DFT results

[r2SCAN+D3(BJ)] GaIn7Se4S4 (P3m1, No. 156), -1.5% (0001) biaxial strain: reciprocal of the direction-averaged inverse hole effective mass = 0.375 m_e, strain energy = 3.902 meV/atom, mean in-plane stress (negative in compression) = -1.520 GPa
[r²SCAN] ReB3 (R-3m, No. 166), biaxially strained by +3% in the (0001) plane, cell otherwise fixed (remark: doubtful): strain energy = 32.82 meV/atom
[GGA-PBEsol] CdI3 (C2, No. 5), biaxially strained by +2.4% in the (100) plane, cell otherwise fixed: reciprocal of the direction-averaged inverse hole effective mass = 1.406 m_e, median energy of optical transitions = 4.634 eV, strain energy = 1.409 meV/atom, mean in-plane stress (negative in compression) = 0.239 GPa
[GGA-PBEsol] Sc4SbS3 (Pmm2): Debye temperature from elastic wave velocities = 448.1 K
[GGA-PBEsol] Hg2CdMgS4 (Pmm2, No. 25): aggregate shear-wave velocity V_S = 1.716 km s⁻¹, Debye temperature from elastic wave velocities = 198.3 K
[BLYP] HfMn3Ga8 (P3m1), at 6 GPa: net magnetization = 0.80 Bohr magnetons per atom
[PET-MAD-S 1.6 (machine-learned potential)] rock-salt CdSe, strained +3.6% in shear between [110] and [001]: strain energy = 2.682 meV/atom, tangential stress = 1.044 GPa
[r²SCAN] MoNi9As2 (P4/mmm), on the lattice of MoNi9Sb2: mean nearest-neighbor separation = 2.565 Å, average As-site bond length (12 nearest neighbors) = 2.603 Å
[MS-PBEl] Co5Y2As2 (P4/mmm, No. 123), cell parameters taken from Y2Co5P2: density of states within about 0.2 eV of the Fermi energy = 0.626 states/eV per atom, near-E_F spin polarization = -24.26 %, maximum local spin moment = 1.254 Bohr magnetons
[GGA-PBEsol] 2H-AlP, biaxially strained by -2.25% in the (0001) plane, cell otherwise fixed (remark: without LO-TO splitting): highest phonon wavenumber at q = 0 (without LO–TO splitting) = 458 cm^-1
[GLLB-SC] TaAg2LiSe4 (I-4, No. 82), -4.5% [100] uniaxial strain, lateral dimensions fixed (remark: doubtful): reciprocal of the direction-averaged inverse hole effective mass = 1.248 m_e
[GGA-PBEsol] SnSe, two-dimensional crystal: calculated band gap E_g = 0.65 eV
[r²SCAN] CdPb3S3Se (R3m): electron effective mass = 0.27 m_e
[GGA-PBEsol] CuRhLa2Ge4 (Amm2, No. 38): ΔE_f = -0.80 eV atom⁻¹
[GGA-PBEsol] SnCuNi2 (Fm-3m, No. 225), under uniaxial strain of +1.5% in the [001] direction: volume per atom = 12.8 Å³ per atom; vs measured: unstrained SnCuNi2 (Fm-3m): volume 13.05 Å³/atom (diffraction)
[HISS+SOC] AlSiGe2C3N (Pm, No. 6): calculated band gap E_g = 3.66 eV
[PET-OMat-S (machine-learned potential)] AlCuCo (I4mm, No. 107): ΔE_f = -0.21 eV atom⁻¹
[BEEF-vdW] MoSrS3 (Pm-3m, No. 221), under 1.5 GPa: volume per atom = 21.6 Å³ per atom
[rev-vdW-DF2] Se2Te (C2): B_0 = 30 GPa
[HSE06+D3] HfTeHI (R3m, No. 160), strained +4.5% in shear between [1-100] and [0001]: electron effective mass = 0.48 m_e
[PET-OMAD-S (machine-learned potential)] InAlW2Se8 (Cm, No. 8): lowest q = 0 optical phonon frequency ν_opt (minus sign if imaginary) = 36.87 cm^-1
[Hartree-Fock] Nb2O5 (Pnma, No. 62): E_onset (α = 10 μm⁻¹) = 13.34 eV, 589 nm reflectivity = 6.113 %, refractive index at a wavelength of 589 nm = 1.657, extinction coefficient k at 589 nm = 0.000, refractive index at a wavelength of 193 nm = 1.724, extinction coefficient k at 193 nm = 0.000; vs measured: Nb2O5 (B, C2/c): refractive index 2.64 (at 632.8 nm)
[MS-PBEl] Bi3La4Te (Cmmm, No. 65): density of states within about 0.4 eV of the Fermi energy = 0.339 states/eV per atom
[PBEsol+DMFT] HfTi2C2 (P3m1): maximum PM-phase persistent d-shell moment = 0.068 Bohr magnetons, maximum short-time (τ = 0) d-shell moment = 1.550 Bohr magnetons, quasiparticle mass enhancement factor m*/m_b = 1.093
[LDA] IF5 (Cmc2_1, No. 36), +2% (001) biaxial strain: calculated minimum direct energy gap = 3.009 eV
[HSE] AlRhU (P-62m, No. 189): calculated band gap E_g = 0.00 eV; vs measured: band gap 0 eV (a metal, no gap)
[LDA] CsNa2TaSe3O (Cm), at 3 GPa: reciprocal of the direction-averaged inverse hole effective mass = 1.028 m_e
[rSCAN] antiperovskite SnBa3O, +1.2% (110) biaxial strain: calculated band gap E_g = 0.00 eV
[MACE-MPA-0 (machine-learned potential)] fluorite-type SnO2: ΔE_f = -1.61 eV atom⁻¹; vs measured: SnO2 (rutile, P42/mnm): formation enthalpy -138.8 kcal/mol
[MACE-MPA-0 (machine-learned potential)] IrRb2Br5 (P4/mmm, No. 123): ΔE_f = -1.14 eV atom⁻¹
[LDA] HfSi5CGe5 (P3m1): density of states within about 0.4 eV of the Fermi energy = 0.317 states/eV per atom
[r2SCAN+D3(BJ)] Zr4S2Se5Te (P3m1), -1.5% biaxial strain in the (0001) plane, other dimensions held: density of states within about 0.4 eV of the Fermi energy = 0.178 states/eV per atom, strain energy = 5.039 meV/atom, mean in-plane stress (negative in compression) = -2.067 GPa